Crystal, Symmetry, Case, Method, Remark, Result, measured
PtAg2Au2, "Cm, no. 8", -, r2SCAN meta-GGA, -, formation energy -0.04 eV atom⁻¹, -
Rb3CrTe4, "I-43m, no. 217", -1.5% (001) biaxial strain, WC, -, calculated E_gap 0.00 eV, -
Mn2Ge, P63/mmc, "+2.25% biaxial strain in the (0001) plane, other dimensions held", MS2, -, total magnetic moment per atom 1.26 μB/atom, -
Na2InAlSe4, "I-4, no. 82", -, r2SCAN meta-GGA, -, V/N 28.2 Å³ per atom, -
LiLuO2, "I4_1/amd, no. 141", -0.75% (110) biaxial strain, PET-OMat-S (machine-learned potential), -, energy difference ΔE with respect to the unstrained lattice 0.921 meV atom⁻¹; mean in-plane stress (negative in compression) -1.634 GPa, -
In2B3N5, "I-4m2, no. 119", pressurized to 8 GPa, TASK, -, electron effective mass 0.26 m_e, -
MgMnMo2O8, "P2, no. 3", -, r2SCAN meta-GGA, -, electron effective mass 1.43 m_e, -
LaGaO3, "Pm-3m, no. 221", -, mBEEF, -, calculated E_gap 4.06 eV, LaGaO3 (Pnma): band gap = 4.4 eV
HT-CuCN, -, in the unit cell of AgCN, rev-vdW-DF2, -, elastic stiffness coefficient c13 -5.46 GPa; elastic stiffness coefficient c33 144.2 GPa; elastic stiffness coefficient c44 13.76 GPa; VRH Poisson's ratio 0.082, -
W2VSe4Te2, P3m1, -, DFT (PBEsol), -, calculated E_gap 0.00 eV, -
TaTiSi4, "P2/c, no. 13", +1.5% (100) biaxial strain, HSE06 hybrid DFT, -, V/N 14.5 Å³ per atom, -
Ba4PtSeI2, "P2/m, no. 10", -, HSE06 hybrid DFT, -, calculated E_gap 0.00 eV, -
Ga7PAs6, R3m, on the lattice of Al7PAs6, r2SCAN+rVV10, -, direction-averaged hole mass mh (harmonic mean) 0.138 m_e, -
C7H10O5, "P1, no. 1", -, HSE06 hybrid DFT, doubtful, electron effective mass 4.43 m_e, -
Sn5C3Ge2, "P3m1, no. 156", -, r2SCAN meta-GGA, doubtful, DOS near EF (about ±0.2 eV) 0.154 states/eV per atom, -
As4SnS8, F-43m, at 4.5 GPa, HSE06 hybrid DFT, -, calculated smallest direct gap 2.029 eV; optical transition energy (median) 4.412 eV, -